| compound | space group | case | measured | method | result |
|---|---|---|---|---|---|
| Ti2SnO6 | P-31m | - | - | r²SCAN+rVV10 | mean atomic volume 10.7 Å³/atom |
| MnFe2F9 | C2/c | - | - | r²SCAN+U | enthalpy of formation -2.66 eV per atom |
| Ti2FeIr | P4/mmm | - | - | r2SCAN | enthalpy of formation -0.64 eV per atom |
| vanadyl difluoride | Pmma | - | - | r²SCAN+U+rVV10 | theoretical smallest direct band-gap energy Eg,dir 0.56 eV |
| LaMn2SnBi5 | P3m1 | - | - | r²SCAN+rVV10 | maximum magnetic moment on an individual atom 4.27 Bohr magnetons; unsigned degree of spin polarisation at EF 12 % |
| Na4SnTe4 | P-421c | - | - | r2SCAN | bulk modulus B 17 GPa |
| SrTiInSi2 | P42/mmc | - | - | r2SCAN | density ρ 4.79 g/cm3; E_hull (compound itself excluded from the hull) 252 meV/atom; cohesive energy 4.02 eV per atom; DOS at EF 0.63 per eV per atom |
| PbMgCd4O2(OH)6F4 | Pm | - | - | r²SCAN+rVV10 | modulus of rigidity 33 GPa; elastic modulus 88 GPa |
| V7MnGa4N4 | P6_3mc | - | - | r2SCAN | mean atomic volume 11.7 Å³/atom |
| ScSbN | I4/mmm | - | - | r²SCAN+rVV10 | enthalpy of formation -1.22 eV per atom |
| BaAgTe2 | C2/c | - | - | r2SCAN | enthalpy of formation -1.10 eV per atom |
| Co6RhPt | P4/mmm | - | - | r2SCAN | mean atomic volume 12.1 Å³/atom |
| Ti2Ni3Bi3 | P-1 | - | - | r²SCAN+rVV10 | net magnetization 0.00 μB/atom |
| La2CuSiN4 | P1 | - | - | r2SCAN | enthalpy of formation -1.13 eV per atom |
| Hf2Si | I4/mcm | - | - | a learned potential, quasi-harmonic to first order, on a structure that the potential relaxed and DFT didn't | average linear thermal expansion coefficient at 300 K (machine-learning potential) 7.1 10⁻⁶/K; average linear CTE (300–1000 K, MLIP) 7.5 10⁻⁶/K; average Grüneisen parameter at 300 K from a machine-learning potential 1.50; MLIP-predicted isochoric thermal pressure coefficient at 300 K 3.08 MPa/K; a-axis CTE at 300 K (MLIP) 5.5 10⁻⁶/K; b-axis CTE at 300 K (ML potential) 5.5 10⁻⁶/K |
| B8O3S6 | P321 | (10-10) face | - | r²SCAN+rVV10 | γ_surf 1.03 J m⁻² |
| BrF5 | Cmc21 | - | - | diffusion Monte Carlo on cohesion (with LDA's fixed nodes) | E_coh (DMC) 1.71 eV per atom |
| Sr4ON2 | C2/m | - | - | r2SCAN | net magnetization 0.00 μB/atom |
| LaMoO3 | Pnma | (121) face | - | r2SCAN | ionization energy 3.40 eV |
| Ni2CoS6 | Pbca | - | - | r2SCAN | net magnetization 0.00 μB/atom |
| Ce2Co3Al | R-3m | - | - | r2SCAN | mean atomic volume 15.7 Å³/atom |
| Sc2Ga3N5 | P63/mmc | - | - | r2SCAN | theoretical band gap 1.94 eV |
| Tl4SnS3 | Cm | - | Tl4SnS3 (P4/ncc): volume = 27.26 Å³/atom (diffraction) | r²SCAN+rVV10 | mean atomic volume 29.6 Å³/atom |
| Sr8ScHfV6O24 | Pm-3m | double counting: fixed, bands: r2scan, kelvin: 600 | - | r²SCAN+DMFT at 600 K with a fixed double counting | relative DMFT spectral weight of the magnetic ions at the poorer gap edge (taken as 0 for no gap or a gap set by a wide band) 0.00 % |
| YTi4N5 | P2_1/m | - | - | r2SCAN | enthalpy of formation -1.86 eV per atom |
| Ti3PtP2 | P-6m2 | - | - | r²SCAN+rVV10 | enthalpy of formation -1.01 eV per atom |
| SrPbSn | P2/m | - | - | r²SCAN+rVV10 | theoretical band gap 0.00 eV |
| Cr2TiCN2 | P-3m1 | - | - | r2SCAN | maximum magnetic moment on an individual atom 2.21 Bohr magnetons; saturation magnetisation μ_0M_s 0.00 T; energetic preference for ferromagnetism over the lowest-lying alternative ordering -183 meV per magnetic atom |
| KCuMnS2 | I-4m2 | - | - | r2SCAN | net magnetization 0.00 μB/atom |
| AgCo2O4 | C2/m | - | - | r²SCAN+U | net magnetization 0.14 μB/atom |
| ScCo2Pt | Pm | - | - | r2SCAN | enthalpy of formation -0.56 eV per atom |
| RbMo3Se3 | P6_3/m | - | - | r²SCAN+rVV10 | net magnetization 0.00 μB/atom |